First-principles data

## EuAsO2Cl (space group P21/m)
r2SCAN results
cell volume per atom: 19.7 Å^3/atom

## Fr2NaInCl6 (space group Fm-3m)
r2SCAN+rVV10 results
cell volume per atom: 29.3 Å^3/atom

## Na2ZrSeS2 (space group C2/m)
r2SCAN results
cell volume per atom: 22.1 Å^3/atom

## Zr4MnN2 (space group Cmcm)
r2SCAN results
cell volume per atom: 15.5 Å^3/atom

## Ac2HgS4 (space group C2/m)
r2SCAN+rVV10 results
cell volume per atom: 31.0 Å^3/atom

## VBrCl3 (space group P21/m)
r2SCAN+U+rVV10 results
cell volume per atom: 29.6 Å^3/atom

## Ca2Au2Sn (space group C2/c)
r2SCAN results
cell volume per atom: 24.2 Å^3/atom

## C14H10N2O4PtS4 (space group P-1)
r2SCAN+rVV10 results
cell volume per atom: 11.2 Å^3/atom
observed: volume = 11.67 Å³/atom (173 K, diffraction)

## Rh3GeBi2 (space group Cmc21)
r2SCAN results
cell volume per atom: 19.0 Å^3/atom

## AgCuF3 (space group Imma)
r2SCAN results
cell volume per atom: 12.1 Å^3/atom

## Cs2Pd4U6S17 (space group P4/mnc)
r2SCAN results
cell volume per atom: 24.5 Å^3/atom

## C14H14OSe (space group P-1)
r2SCAN+rVV10 results
cell volume per atom: 9.6 Å^3/atom

## Pd2Au5In (space group Pbam)
r2SCAN results
cell volume per atom: 17.1 Å^3/atom

## La5Ag4Sn (space group P4/mmm)
r2SCAN results
cell volume per atom: 28.3 Å^3/atom

## PbU2Se5 (space group P21/c)
r2SCAN+rVV10 results
cell volume per atom: 25.9 Å^3/atom
observed: volume = 25.70 Å³/atom (diffraction)

## Sc2MgAg2 (space group P4/mbm)
r2SCAN results
cell volume per atom: 20.9 Å^3/atom

## Al4GeS4 (space group Pa-3)
r2SCAN results
cell volume per atom: 21.3 Å^3/atom

## C12H14I2N2 (space group P21/c)
r2SCAN+rVV10 results
cell volume per atom: 11.4 Å^3/atom

## SrTeS3 (space group P212121)
r2SCAN+rVV10 results
cell volume per atom: 25.0 Å^3/atom

## Ag3PdCl6F2 (space group C2/m)
r2SCAN results
cell volume per atom: 21.2 Å^3/atom

## Cu4W3MoO16 (space group P1)
r2SCAN results
cell volume per atom: 11.1 Å^3/atom

## Sr3Ge2Si2 (space group Immm)
r2SCAN results
cell volume per atom: 26.2 Å^3/atom

## Eu2GdOsO6 (space group R-3)
r2SCAN results
cell volume per atom: 13.8 Å^3/atom

## Na2ZrTeSe2 (space group C2/m)
r2SCAN+rVV10 results
cell volume per atom: 25.8 Å^3/atom